Q: What does GGA-PBEsol give for Y₃Sc₂Al₃O₁₂ garnet?
A: The volume per atom is 11.6 Å³/atom.
In experiments on Y3Sc2Al3O12 (Ia-3d), the volume is 11.55 Å³/atom (diffraction).

Task: estimate the r2SCAN meta-GGA result for catangasite (Ca₃Ga₃TaSi₂O₁₄).
Answer: volume per atom 12.3 Å³/atom
In experiments on it, the volume is 12.35 Å³/atom (diffraction).

Task: estimate the optB86b-vdW result for Nb [Im3̄m].
Answer: volume per atom 17.8 Å³/atom
Experimentally, Nb (Im-3m) has a volume of 17.98 Å³/atom (diffraction).

Task: estimate the r2SCAN meta-GGA result for α-V₂O₅ [Pmmn].
Answer: volume per atom 12.7 Å³/atom
Experiment gives V2O5 (Pmmn) a volume of 12.65 Å³/atom (diffraction).

Q: What does r2SCANh give for Fe3C-type Pd₃Si?
A: The volume per atom is 14.4 Å³/atom.

Q: What does MS2 give for CuCd(SeO₃)₂ [P2₁/c]?
A: The volume per atom is 14.4 Å³/atom.
As measured, it has a volume of 14.13 Å³/atom (293 K, diffraction).

Q: What does r2SCAN-L give for TlBiS₂ [R3̄m]?
A: The volume per atom is 27.5 Å³/atom.
Measurements on it find a volume of 26.59 Å³/atom (295 K, diffraction).

Q: What does GGA-PBE give for LiOH [P4/nmm]?
A: The volume per atom is 9.8 Å³/atom.
Experimentally, it has a volume of 9.08 Å³/atom (diffraction).